First-principles data

Si4 Ti1 Zr1 (P2/c)
functional: r²SCAN
density of states within about 0.4 eV of the Fermi level: 0.339 states/eV per atom

CoPtSi2 (Pmn21), (100) surface, 6.8 Å film
functional: r²SCAN
work function: 4.86 eV

Ga4AlPAs4 (Cm), S substituting for As (site 3 of 4), 1 in 12
functional: GGA-PBE
lattice constant a: 7.027 Å
lattice constant b: 4.047 Å
lattice constant c: 16.51 Å
mean distance from the doped site to its 4 nearest neighbours: 2.498 Å
change in volume per atom: 0.702 %

Nb1 O4 Y1 (P2/c), Lu dopant on an Y site, site fraction 1/4
functional: GGA-PBE
remark: doubtful: it includes the strain energy of another functional's geometry
substitution energy: -0.08 eV

CoS2 (Pa-3)
functional: HSEsol
magnetic moment: 0.33 μB per atom
lab value: saturation moment per atom = 0.31 μB

Hf1 S1 Te1 (P3m1), nanosheet, 3-layer
functional: rev-vdW-DF2
cleavage energy: 0.40 J/m²

delafossite PtCoO2, (11-20) surface plane, 5.6 Å thick film
functional: PBE+U
work function: 4.80 eV

Al3GaO6 (Cm), Si substituting for Al (site 1 of 3), 1 in 9
functional: GGA-PBEsol
calculated widest gap near the Fermi level: 3.483 eV
calculated gap between filled and empty levels: 0.000 eV
lab value: Al3GaO6 (alloy, R-3c): band gap = 7.88 eV (film, XPS energy-loss onset)

hcp Ag (P63/mmc)
functional: GGA-PBE
density of states within about 0.2 eV of the Fermi level: 0.274 states/eV per atom
mean Fermi velocity: 13.64 10⁵ m/s

Hf2TiZrO8 (P-42m)
functional: MS2
volume: 10.7 Å³ per atom

3R-MoSSe (R3m), sheet, 4 layers
functional: PBE+D3(BJ)
remark: doubtful
work function: 5.72 eV

C2 Cs2 Pt1 (P-3m1), Cu dopant on a Pt site, site fraction 1/6
functional: GGA-PBEsol
lattice constant a: 5.604 Å
lattice constant c: 5.168 Å
mean distance from the doped site to its 2 nearest neighbours: 1.880 Å
change in volume per atom: -0.206 %

O4 Si1 Sn1 (P2_1), (100) surface plane, 9.3 Å thick film
functional: GGA-PBE
calculated band gap: 2.48 eV

VMo3N4 (P-3m1), Ti substituting for V, 1 in 4
functional: PW91
density of states within about 0.4 eV of the Fermi level: 0.433 states/eV per atom

Bi2 Sb4 Te9 (P1), neutral Bi vacancy (site 2 of 2), 30-site supercell
functional: r²SCAN+D3(BJ)
mean outward shift of the defect site's first shell of neighbours: 0.043 Å
largest shift of a host atom: 0.555 Å

Ta3MoCo2 (Fmm2), (110) surface, 4.3 Å film
functional: EAM (force field)
surface energy: 2.13 J/m²

HfGeO4 (I41/a), (001) surface, 10.5 Å film
functional: GGA-PBEsol
ionization energy: 7.62 eV

CSi7 (P-4m2), Mg substituting for Si (site 2 of 4), 1 in 28
functional: r²SCAN
remark: doubtful
density of states within about 0.4 eV of the Fermi level: 0.111 states/eV per atom

ilmenite-type ZnSnO3
functional: HSE06@PBE
calculated smallest direct gap: 3.095 eV
lab value: optical gap = 3.7 eV (at an unstated temperature, by optical absorption)

As3 In6 P1 Sb2 (P3m1), Sn dopant on an In site (site 1 of 6), site fraction 1/18
functional: PET-OMat-S (machine-learned potential)
substitution energy: 0.27 eV

Mo1 Si4 W1 (Cmmm), (010) surface plane, 15.6 Å thick film
functional: GGA-PBE
work function: 4.46 eV

CdCl2-type CoCl2, nanosheet, 3-layer
functional: r²SCAN+rVV10
largest spin moment on one atom: 2.625 μB

C1 N2 Nb1 W2 (P-6m2)
functional: GGA-PBEsol
lattice constant a: 2.899 Å
lattice constant c: 8.511 Å

Hg1 Se1 Te3 Zn3 (Cm)
functional: PET-MAD-S 1.6 (machine-learned potential)
shear modulus (Hill average): 21.05 GPa
Young's modulus (Hill average): 54.92 GPa
highest zone-centre vibration of the computed cell: 195.3 cm⁻¹
energy of mixing from HgZn3Se4 and HgZn3Te4 in the Cm structure: 12.74 meV/atom
Poisson's ratio (Hill average): 0.304
longitudinal speed of sound in a polycrystal: 3.472 km/s

Ge2 S1 Se2 Sn1 (P3m1)
functional: WC
remark: doubtful: it includes the strain energy of another functional's geometry
formation energy: -0.31 eV per atom

3C-GeC
functional: GGA-PBE
density: 5.715 g/cm³
mean distance to the nearest neighbour: 1.999 Å
mean distance from Ge to its 4 nearest neighbours: 1.999 Å
mean distance from C to its 4 nearest neighbours: 1.999 Å

Al2 In1 N3 (Cmc2_1), neutral antisite Al on the In sublattice, 48-atom host supercell, chemical potentials taken from the elemental phases
functional: GGA-PBE
formation energy: -2.52 eV

AlIn3P2AsSb (Pm), Zn substituting for In (next to 1 As, 1 P and 2 Sb), 8.33% Zn
functional: r²SCAN
lattice constant a: 7.267 Å
lattice constant b: 4.186 Å
lattice constant c: 7.411 Å
mean distance from the doped site to its 4 nearest neighbours: 2.493 Å
change in volume per atom: -1.976 %

Mo1 O8 V2 (Cm)
functional: r²SCAN+rVV10
electron effective mass: 1.33 electron masses

zincblende ZnS (F-43m), (110) surface plane, 7.7 Å thick film
functional: r²SCAN
remark: doubtful: it includes the strain energy of another functional's geometry
surface energy: 0.53 J/m²

Al2Si2O7, (001) film, about 9 Å thick (on the ordered crystal's own axes), with Sc for the outermost Al
functional: GGA-PBEsol
ionization energy: 3.35 eV

Mo1 S6 Ta1 W1 (Cm)
functional: rev-vdW-DF2
density of states within about 0.4 eV of the Fermi level: 0.283 states/eV per atom